With GW (G0W0 from LDA), we obtain for HfGeO₄ (space group P4̄m2) a calculated band-gap energy of 2.06 eV. Calculations on ordered In₀.₂₅Al₀.₇₅As₀.₂₅Sb₀.₇₅ (space group Cm) with HSE06@PBE yield a calculated band-gap energy of 0.91 eV. Calculations on SiPCl (space group P1) (+1.6% uniaxial strain along [001]) with PET-MAD-S 1.6+D3(BJ) (machine-learned potential) yield an energy difference ΔE with respect to the unstrained lattice of 1.901 meV atom⁻¹ and an applied uniaxial stress (σ > 0 for tension) of 1.500 GPa. Calculations on antiperovskite SnSc₃C with WC yield a V/N of 18.0 Å³ per atom. Calculations on WReS4 (space group P21/m) with r2SCAN+D3(BJ) yield a length of lattice vector a of 5.679 Å, a unit-cell parameter b of 3.178 Å, a c of 12.26 Å, a density ρ of 7.533 g/cm3, a mean distance to the closest neighbouring atom of 2.384 Å and a ∠(a, c) of the conventional cell of 96.81 degrees. Calculations on TaTi₂N₃ (space group Immm) with DFT (PBEsol) yield a calculated band-gap energy of 0.00 eV. With vdW-DF-C09, we obtain for Ni3Ag2Cu3Pd4 (space group P3m1) a largest atomic spin magnetic moment of 0.742 μ_B. With rev-vdW-DF2, we obtain for MoSnSe₄ (space group P3m1) a calculated band-gap energy of 0.00 eV. In the lab, MgCe (Pm-3m) shows a volume of 29.61 Å³/atom (diffraction). Calculations on MgCe (space group Pm3̄m) with PET-OMat-S (machine-learned potential) yield a V/N of 28.0 Å³ per atom. Calculations on a sheet of BiSbI6 with DFT (PBE) yield a CBM depth below vacuum of 4.03 eV. Calculations on Sn₂GeC (space group P3m1) with MS2 (remark: doubtful) yield an average DOS within approximately ±0.2 eV of the Fermi level of 0.200 states/eV per atom. Calculations on Zr₅CN₄ (space group I4/m) with DFT (PBE) yield a DOS at the Fermi level of 0.269 states/eV per atom. With vdW-DF-C09, we obtain for SnSeTe (space group P6₃mc) (under 1 GPa pressure) an average DOS within approximately ±0.2 eV of the Fermi level of 0.616 states/eV per atom. Experimentally, unstrained PdCo (phase not stated) has a saturation moment per atom of 1.16 μB. Calculations on PdCo (space group P6̄m2) (using the CoAg cell parameters) with LAK yield a magnetic moment of 1.11 Bohr magnetons per atom. Measurements on TiO2 (P42/mnm) find a band gap of 3.0 eV (rutile, direct). Calculations on rutile TiO2 (space group P42/mnm) with HSE06 hybrid DFT yield a calculated band-gap energy of 3.40 eV. Calculations on Cd₃S₂Te (space group P3m1) (-2% biaxial strain parallel to (0001)) with HSE06 hybrid DFT yield a calculated minimum vertical band gap of 0.436 eV.